HSE predicts that pyrochlore silver metaantimonate has a formation energy of -1.02 eV per atom.
B3LYP predicts that cubic lanthanum sesquioxide has a formation energy of -3.75 eV per atom. Experimentally, La2O3 (A-type hexagonal, P-3m1) has a formation enthalpy of -1793.7 kJ/mol.
BEEF-vdW predicts that scheelite-type strontium tungsten oxide has a formation energy of -2.75 eV per atom. In experiments on it, the formation enthalpy is -1639 kJ/mol (298 K, Barin's thermochemical tables).
rev-vdW-DF2 predicts that the lithium copper titanium sulfide LiCu₃TiS₄ (P-43m) has a formation energy of -0.88 eV per atom.